DFT results

Measurements on CuInSe2 (I-42d) find a band gap of 0.99 eV (chalcopyrite) and a band gap of 1.04 eV (chalcopyrite). chalcopyrite copper indium diselenide (space group I-42d) was studied in HSE06, where its calculated minimum direct energy gap equals 0.78 eV and its bandgap calculated with spin–orbit coupling (SOC) equals 0.69 eV.
LiPr2(CN2)2F3 (space group C2/c) was studied in HSE06 (remark: 4f levels left out), where its calculated minimum direct energy gap equals 5.12 eV and its bandgap calculated with spin–orbit coupling (SOC) equals 4.95 eV.
Within r2SCAN, indium vanadate (InVO4) (space group I4_1/amd) is found to have a calculated minimum direct energy gap of 3.01 eV.
La3SnO6 (space group R-3) was studied in HSE06, where its calculated minimum direct energy gap equals 3.43 eV and its bandgap calculated with spin–orbit coupling (SOC) equals 3.29 eV.
Rb2Zn5As4 (space group Cmcm) was studied in r2SCANh, where its calculated minimum direct energy gap equals 1.50 eV, its bandgap calculated with spin–orbit coupling (SOC) equals 0.98 eV, its mass density equals 5.47 g/cm3 and its decomposition energy ΔEd (compound minus competing phases) equals 4 meV atom⁻¹.
Experiment gives GaAl2N3 (alloy, P63mc) a band gap of 4.87 eV (film, optical transmittance and reflectance). GaAl2N3 (space group Cm) was studied in HSE06, where its calculated minimum direct energy gap equals 4.68 eV and its bandgap calculated with spin–orbit coupling (SOC) equals 4.67 eV.
praseodymium orthotantalate (PrTaO4) (space group P2_1/c) was studied in HSE06 (remark: 4f levels left out), where its calculated minimum direct energy gap equals 5.29 eV.
Within r2SCAN+rVV10, strontium peroxide (SrO2) (space group Pnma) is found to have a calculated minimum direct energy gap of 3.04 eV.
Y6Bi17CrO36 (space group P1) was studied in r2SCANh, where its calculated minimum direct energy gap equals 3.13 eV, its mass density equals 7.72 g/cm3 and its decomposition energy ΔEd (compound minus competing phases) equals 101 meV atom⁻¹.
In experiments on Cu2ZnSnSe4 (I-4), the band gap is 1.05 eV (kesterite, direct, at zone centre, diffuse reflectance and transmission). Within r2SCAN, kesterite-type CZTSe is found to have a calculated minimum direct energy gap of 0.06 eV.
Within HSE06, WSiO5 (space group P4/n) is found to have a calculated minimum direct energy gap of 4.84 eV and a bandgap calculated with spin–orbit coupling (SOC) of 4.55 eV.
LuTa3O9 (space group P2_1/m) was studied in HSE06, where its calculated minimum direct energy gap equals 5.11 eV.